Calculated properties

1. SrSnS3(010) surface (space group Pnma, No. 62), 3.9 Å film: HSE06@PBE IP 7.3 eV
2. monoclinic copper germanium sulfide(010) surface, 11.3 Å film: r²SCAN+D3(BJ)-ATM IP 5.1 eV
3. silica, (0001) thin film, about 7 Å thick: PBEsol IP 8.5 eV
4. zinc-blende GaSb (space group F-43m), (110) surface, 17.1 Å film: HSE06@PBE IP 4.7 eV [expt.: ionisation energy 4.91 eV ((110) face)]
5. KSbSe2 (space group P2/c), (001) surface, 6.3 Å film: r2SCAN IP 5.1 eV
6. Cd2HgTe3(100) surface (space group I-4m2, No. 119), 9.4 Å film: LDA IP 5.4 eV
7. ordered Sn0.5Ge0.5O2(110) surface (space group I41md, No. 109), 7.0 Å film: PBE IP 8.0 eV
8. GaAl2PAs2(010) surface (space group Imm2, No. 44), 12.0 Å film: PBE IP 5.3 eV